{"compound": "antimonselite (antimony selenide)", "method": "r2SCAN+D3(BJ)", "unit cell dimension a [Å]": 12.00, "cell length b [Å]": 3.983, "c [Å]": 11.55, "experimental value": "a = 11.68, b = 3.98, c = 11.58 Å (diffraction, on the paper's own axes)"}
{"compound": "Nb4AuSiC2", "space_group": "P-6m2", "system": "neutral V_C, 32-atom supercell", "method": "hybrid DFT (HSE06)", "D(E) averaged from about 0.4 eV below to about 0.4 eV above EF [states/eV per atom]": 0.399}
{"compound": "SrRuIr2Ga4", "space_group": "R-3m", "system": "Au substituting for Ru, 1 in 4", "method": "r2SCAN-L", "remark": "doubtful: it includes the strain energy of another functional's geometry", "substitution energy [eV]": 0.98}
{"compound": "VIrGa", "space_group": "P-62m", "method": "hybrid DFT (HSE06)", "remark": "doubtful: it includes the strain energy of another functional's geometry", "enthalpy of formation [eV per atom]": -0.60}
{"compound": "KNa3Ag2SbBi", "space_group": "Pm", "method": "HSEsol", "theoretical electronic band gap [eV]": 0.98}
{"compound": "HfMoN2", "space_group": "Pnma", "method": "r2SCAN+SOC", "D(E) averaged from about 0.4 eV below to about 0.4 eV above EF [states/eV per atom]": 0.253}
{"compound": "aluminum monoxycarbide (Al2CO)", "space_group": "P-4m2", "system": "N_C, site fraction 1/8", "method": "DFT (r2SCAN)", "remark": "doubtful", "total spin moment ms of the cell [μ_B]": 0.333, "largest local magnetic moment (spin contribution) [μ_B]": 0.004}
{"compound": "EuRh2Ge2", "space_group": "I4/mmm", "method": "HSEsol", "D(E) averaged from about 0.2 eV below to about 0.2 eV above EF [states/eV per atom]": 0.265, "spin polarisation near the Fermi level [%]": 16.91, "largest local magnetic moment (spin contribution) [μ_B]": 6.928}